Simulation summary

With PET-MAD-S 1.6+D3(BJ) (machine-learned potential), we obtain for HfSn2S5Se (space group Cm, no. 8) an average volume per atom of 23 A^3/atom.
With BEEF-vdW, we obtain for Hg2SnGeAs4 (space group I-4) an average volume per atom of 29 A^3/atom.
With PBEsol, we obtain for Mn5FeNi4 (space group P4/m) an average volume per atom of 12 A^3/atom.
Calculations on ordered LaSe0.5S1.5 (space group Imm2, no. 44) with PBEsol yield an average volume per atom of 26 A^3/atom.
With HSE06, we obtain for Fr2PdBr6 (space group Fm-3m) an average volume per atom of 38 A^3/atom.
Calculations on CdGa4Sb4S (space group Cm) with r²SCAN yield an average volume per atom of 28 A^3/atom.
With PBEsol, we obtain for CuIn6Bi (space group P4/mmm, no. 123) an average volume per atom of 24 A^3/atom.
Calculations on YFeF6 (space group Fm-3m, no. 225) with r2SCAN+rVV10 yield an average volume per atom of 17 A^3/atom.
Calculations on Ta8Rh2GaSn (space group P422, no. 89) with r²SCAN yield an average volume per atom of 18 A^3/atom.
With PBEsol, we obtain for LiBiS (space group P21/m) an average volume per atom of 24 A^3/atom.
With SevenNet-l3i5 (machine-learned potential), we obtain for zircon DyVO4 an average volume per atom of 14 A^3/atom. Measurements on it find a volume of 13.42 Å³/atom (diffraction).
With SG4, we obtain for MgBeGe2P4 (space group I-4, no. 82) an average volume per atom of 19 A^3/atom.
With HISS, we obtain for SrCaPd6Ga (space group Cm) an average volume per atom of 19 A^3/atom.
Calculations on Lu3Sc3Al2N (space group Fmm2, no. 42) with r2SCAN+SOC yield an average volume per atom of 21 A^3/atom.
Calculations on PtPd3Cu3 (space group R-3, no. 148) with PBEsol yield an average volume per atom of 13 A^3/atom.
Calculations on Hf2Ti2Mn3Ir (space group Pmmm) with SevenNet-0 (machine-learned potential) yield an average volume per atom of 15 A^3/atom.
Calculations on Ti3TaRu4 (space group P4/mmm) with r²SCAN yield an average volume per atom of 15 A^3/atom.
With HSE06, we obtain for Nb3WRh4Ni8 (space group I4/mmm) an average volume per atom of 13 A^3/atom.
Calculations on LaPtGeSi (space group P21/m, no. 11) with PET-OMat-S (machine-learned potential) yield an average volume per atom of 21 A^3/atom.
With r2SCAN+D3(BJ), we obtain for Si2Sb2TeS5 (space group P1) an average volume per atom of 25 A^3/atom.
With PBEsol, we obtain for Zn3In2Se6 (space group R3, no. 146) an average volume per atom of 25 A^3/atom.
Calculations on HgBr2 (space group P-3m1, no. 164) with rev-vdW-DF2 yield an average volume per atom of 30 A^3/atom. In experiments on HgBr2 (Cmc21), the volume is 32.73 Å³/atom (diffraction).
Calculations on Zr3Pt2PdAlIn2 (space group Amm2, no. 38) with r²SCAN yield an average volume per atom of 19 A^3/atom.
With PET-OMAD-S (machine-learned potential), we obtain for PtSn4 (space group P4/nbm, no. 125) an average volume per atom of 23 A^3/atom. As measured, PtSn4 (Ccce) has a volume of 23.39 Å³/atom (diffraction).
Calculations on RbNaPtC6N6 (space group P312, no. 149) with SevenNet-l3i5+D3(BJ) (machine-learned potential) yield an average volume per atom of 20 A^3/atom.
Calculations on TlNiGaF6 (space group P312, no. 149) with PBEsol yield an average volume per atom of 16 A^3/atom.
Calculations on ZrS2 (space group P21/m, no. 11) with MACE-MPA-0 (machine-learned potential) yield an average volume per atom of 21 A^3/atom.
With HSE06, we obtain for ordered BaAl0.5Ga1.5O4 (space group P3, no. 143) an average volume per atom of 16 A^3/atom.
Calculations on LaAuSi (space group Cmcm, no. 63) with PET-OMAD-S (machine-learned potential) yield an average volume per atom of 23 A^3/atom.
Calculations on Ti2CdAu (space group P21/m) with PET-OMat-S (machine-learned potential) yield an average volume per atom of 18 A^3/atom.
With r2SCAN+D3(BJ)-ATM, we obtain for HfPtSe2Te2 (space group Cm, no. 8) an average volume per atom of 26 A^3/atom.
With MACE-MPA-0 (machine-learned potential), we obtain for YMnAu4 (space group P4/mmm, no. 123) an average volume per atom of 19 A^3/atom.